[MACE-MPA-0 (machine-learned potential)] ScAlN2 in P3m1: V/N = 12.4 A^3/atom
[DFT-PBE] CrMo3N4 in P-6m2, hexagonal, (0001) plane strained biaxially by +1.6%: V/N = 9.8 A^3/atom
[DFT-PBE] NaO4I in F-43m, cubic: V/N = 23.8 A^3/atom; vs experimental value: NaO4I (I41/a): volume = 14.18 Å³/atom (diffraction)
[DFT-PBE] MnTiPb2O6 in P4/mmm, tetragonal, (001) plane strained biaxially by +2%: V/N = 12.4 A^3/atom
[MACE-MPA-0 (machine-learned potential)] ZnCdSeTe in P3m1, trigonal: V/N = 29.9 A^3/atom
[Stillinger-Weber (force field)] 15R-ZnS, (0001) plane strained biaxially by -1%: V/N = 19.6 A^3/atom; vs experimental value: unstrained ZnS (15-layer polytype, R3m): volume = 19.85 Å³/atom (diffraction)
[MACE-MPA-0 (machine-learned potential)] ScBiO3 in P4mm, tetragonal: V/N = 15.3 A^3/atom; vs experimental value: ScBiO3 (C2): volume = 13.73 Å³/atom (diffraction)
[DFT-PBE] CaCu2Ge2 in I4/mmm: V/N = 17.9 A^3/atom